| crystal | space group | observed | theory | mean atomic volume [Å³/atom] |
|---|---|---|---|---|
| BaIn2Te4 | I422, #97 | - | r²SCAN+rVV10 | 37.4 |
| Y3Rh2Ir | P-3m1, #164 | - | r2SCAN | 19.9 |
| V5Fe6Sn | Immm, #71 | - | r2SCAN | 13.2 |
| Ir2AuZn4 | Cmmm, #65 | - | r2SCAN | 15.3 |
| Nb2Cr4Al3C3 | C2/c | - | r2SCAN | 12.0 |
| Na2ScPuO6 | R-3, #148 | - | r2SCAN | 12.7 |
| Co3InSn5 | C2/m, #12 | - | r2SCAN | 21.6 |
| Rh3PtB | C2/m, #12 | - | r2SCAN | 13.0 |
| Ca3Rh4P4 | Immm, #71 | - | r2SCAN | 17.3 |
| Zr2MoPt | P4/mmm, #123 | - | r2SCAN | 18.5 |
| TiNiSi-type YPdAl | - | - | r2SCAN | 19.8 |
| Rb2Pu3O8(TeO3)2 | P-1 | - | r²SCAN+U | 17.9 |
| Ni3RhGe4 | Pm, #6 | - | r2SCAN | 13.8 |
| Y4NS2 | R-3m, #166 | - | r2SCAN | 21.1 |
| CsKPtS2 | Imm2 | - | r²SCAN+rVV10 | 26.5 |
| Pd4CuAl5 | P4/mmm | - | r2SCAN | 14.0 |
| LaIr2GaSi | I4mm | - | r2SCAN | 18.2 |
| Gd2W3O12 | C2/c, #15 | - | r2SCAN | 13.9 |
| Ca8Ru3N8 | C2/m, #12 | - | r2SCAN | 16.4 |
| Fr4PdSi2O7 | P-1, #2 | - | r2SCAN | 22.2 |
| Sc3Mg8 | R-3m, #166 | - | r2SCAN | 22.6 |
| Ce2S3F | Ibam | - | r2SCAN | 23.6 |
| BaPd2In | P63/mmc | - | r2SCAN | 26.1 |
| K2NaCo(CN)6 | P2_1/c, #14 | volume 17.07 Å³/atom (296 K, diffraction) | r2SCAN | 16.8 |